First-principles data

formula; symmetry; system; theory; remark; result; experiment
Ti4Mo4C5; Cm; neutral C vacancy (site 1 of 4), 26-atom cell; PBE; -; density of states within about 0.4 eV of the Fermi energy 0.624 states/eV per atom; -
2H-SnS2; P-3m1; sheet, 3 layers; PBE+D3(BJ); -; conduction-band effective mass 0.39 m0; -
MgZnSiO4; Imma; -; SevenNet-0 (machine-learned potential); -; "modulus of rigidity (Hill average) 88.97 GPa; Young's modulus (Voigt–Reuss–Hill average) 229.2 GPa; Poisson's ratio (Voigt–Reuss–Hill average) 0.288; polycrystalline longitudinal elastic wave velocity vl 8.270 km s⁻¹; transverse sound velocity vt of the polycrystalline aggregate 4.514 km s⁻¹; elastic-constant Debye temperature TD 698.6 K"; -
w-BN; P63mc, No. 186; neutral vacant nitrogen site, periodic cell with 48 atoms; PBE; -; "net spin magnetization integrated over the cell 1 μ_B; maximum spin magnetic moment on a single atom 0.358 μ_B"; -
SrZn2N2(11-20) surface; P-3m1, No. 164; 7.1-Å-thick slab; PBE; -; ionization energy 3.5 eV; -
chalcopyrite CuGaSe2; I-42d, No. 122; lead dopant on a gallium site, 1/8 substitution; MACE-MPA-0 (machine-learned potential); -; substitution energy 1.3 eV; -
wurtzite CdTe(10-10) surface; -; 4.0-Å-thick slab; LDA; doubtful: it includes the strain energy of another functional's geometry; specific surface energy 0.3 J/m2; -
CdGeN2; P3m1, No. 156; -; MACE-MPA-0 (machine-learned potential); -; "modulus of rigidity (Hill average) 39.14 GPa; Young's modulus (Voigt–Reuss–Hill average) 105.7 GPa; single-crystal elastic constant C11 148.7 GPa; single-crystal elastic constant C12 74.55 GPa; single-crystal elastic constant C13 94.88 GPa; single-crystal elastic constant C33 301.9 GPa"; -
FePt4Ni3; P-4m2, No. 115; -; LDA; -; net spin moment 0.7 μB/atom; -
ZrSiO4; Cmmm; -; PBE; -; "modulus of rigidity (Hill average) 121.1 GPa; Young's modulus (Voigt–Reuss–Hill average) 309.2 GPa"; ZrSiO4 (zircon, I41/amd): shear modulus = 98.5 GPa (293 K, resonant ultrasound spectroscopy), Young's modulus = 165 GPa (ceramic, 298 K)
Ga2Al3AsSb4; Cm; neutral As-on-Al antisite (site 2 of 3), 30-atom cell, from the pure elements; PBEsol; doubtful; formation energy 1.5 eV; -
InGaSeTe; R3m, No. 160; nanosheet, layer count 1; PBEsol; doubtful: it includes the strain energy of another functional's geometry; heat of formation -0.4 eV per atom; -
Hf2CSn MAX phase; -; -; r2SCAN; -; "lattice parameter along the a axis 3.331 angstrom; c 14.37 angstrom"; a = 3.32, c = 14.388 Å
GdN; -; (001) slab, roughly 10 Å in thickness, outermost Gd sites occupied by Y; PBE; -; net spin moment 1.8 μB/atom; -
wurtzite SiGe; P63mc, No. 186; neutral silicon antisite on the germanium site, Ge-rich case, periodic cell with 48 atoms; r2SCAN; doubtful: it includes the strain energy of another functional's geometry; formation energy -0.1 eV; -
TiO2; Pnma, No. 62; -; Buckingham (force field); -; atomic volume 17 Å³/atom; TiO2 (P42/mnm): volume = 10.38 Å³/atom (diffraction)
Ti5NbN6(100) surface; C2/m, No. 12; 12.7-Å-thick slab; PBEsol; -; work function Φ 3.1 eV; -
SrPbF4; R-3m, No. 166; -; PBEsol; -; calculated band gap 4.5 eV; -
NiAs-type PtSb; P63/mmc; (10-10) surface, 11.0 Å film; PBE; -; work function Φ 4.5 eV; -
InAlN2; P3m1; (11-20) surface, 8.3 Å film; PBEsol; -; ionization energy 5.4 eV; -
Sc6TiAlN8; Fm-3m, No. 225; -; LDA; doubtful: it includes the strain energy of another functional's geometry; formation energy referenced to the Pm-3m phases of Sc3AlN4 and Sc3TiN4 10.77 meV/atom; -
TiH; Fm-3m; neutral Ti vacancy, 54-atom cell; PBEsol; -; density of states within about 0.4 eV of the Fermi energy 0.849 states/eV per atom; -
Fe4Ni; I4/m; -; PBE; -; "lattice parameter along the a axis 6.369 angstrom; c 2.878 angstrom; crystallographic density Dx 8.025 g/cm^3; mean NN distance 2.470 angstrom; shortest interatomic distance d_min 2.465 angstrom"; -
L12 PdCu3(111) surface; -; 6.4-Å-thick slab; PW91; doubtful; density of states within about 0.2 eV of the Fermi energy 0.255 states/eV per atom; -
Nb2O5; Pbam, No. 55; neutral fluorine interstitial defect, periodic cell with 28 atoms; HSE06@PBE; -; "calculated maximum bandgap in the neighbourhood of the Fermi energy 2.894 eV; calculated energy separation between the highest filled and lowest empty states 2.894 eV; net spin magnetization integrated over the cell 1 μ_B; maximum spin magnetic moment on a single atom 0.479 μ_B"; undoped Nb2O5 (amorphous): band gap = 3.4 eV
GaH3; Fd-3m, No. 227; -; AM05; -; atomic volume 13 Å³/atom; -
tetragonal HfO2; -; -; HSE06@PBE; -; calculated band gap 6.5 eV; HfO2 (monoclinic, P21/c): band gap = 5.7 eV
In4Sb3As; P-43m; neutral In-on-As antisite, 32-atom cell; PBEsol; -; "mean outward displacement of first-shell atoms from the defect site 0.080 angstrom; largest displacement of a host atom 0.080 angstrom"; -
Ag2O; Cmme, No. 67; lead dopant on a silver site (site 1 of 2), 1-in-16 doping, with +1.6% equibiaxial strain parallel to (110); PBEsol; -; substitution energy -0.4 eV; -
K4Na4O2ICl3; Amm2; -; MACE-MPA-0 (machine-learned potential); -; atomic volume 28 Å³/atom; -
HfSSe; P3m1, No. 156; -; optB88-vdW; -; "calculated maximum bandgap in the neighbourhood of the Fermi energy 0.689 eV; calculated energy separation between the highest filled and lowest empty states 0.689 eV"; -
Ga2TeSe; R3m, No. 160; nanosheet, 2L; PBEsol+D3; doubtful; ionization energy 4.8 eV; -